1. tetragonal Na2HF [P4/mmm]: PET-OMAD-S (machine-learned potential) atomic volume 13.0 Å3/atom
2. galena (lead sulfide), P = 4.5 GPa: GGA-PBEsol atomic volume 24.0 Å3/atom; vs experiment: PbS (Fm-3m) at ambient pressure: volume = 25.86 Å³/atom (120 K, diffraction)
3. cubic SnCr3 [Pm-3n]: GGA-PBEsol atomic volume 13.2 Å3/atom
4. rhombohedral Ca2PI [R-3m], -2.4% (11-20) biaxial strain: GGA-PBEsol atomic volume 27.7 Å3/atom; vs experiment: unstrained Ca2PI (R-3m): volume = 29.75 Å³/atom (diffraction)
5. fcc lanthanum: GGA-PBEsol atomic volume 34.1 Å3/atom; vs experiment: volume = 37.03 Å³/atom (diffraction)
6. rhombohedral MoRu [R-3m]: SevenNet-l3i5 (machine-learned potential) atomic volume 14.9 Å3/atom
7. rock-salt NaBr [Fm-3m]: GGA-PBE atomic volume 27.6 Å3/atom; vs experiment: volume = 26.65 Å³/atom (305 K, diffraction)
8. rocksalt barium telluride [Fm-3m], +1.5% [001] uniaxial strain: PET-MAD-S 1.6 (machine-learned potential) atomic volume 44.2 Å3/atom; vs experiment: unstrained BaTe (Fm-3m): volume = 42.62 Å³/atom (diffraction)
9. trigonal NbTiGe [P3m1]: GGA-PBE atomic volume 17.5 Å3/atom
10. fluorite-type Ga2Au, +3% (001) biaxial strain: PET-OMat-S (machine-learned potential) atomic volume 20.1 Å3/atom; vs experiment: unstrained Ga2Au (Fm-3m): volume = 18.57 Å³/atom (diffraction)
11. trigonal AlGa2N3 [P3m1], +1% (0001) biaxial strain: GGA-PBEsol atomic volume 11.2 Å3/atom
12. hexagonal ZnMgO2 [P-6m2], -1% (0001) biaxial strain: PBEsol+U atomic volume 10.5 Å3/atom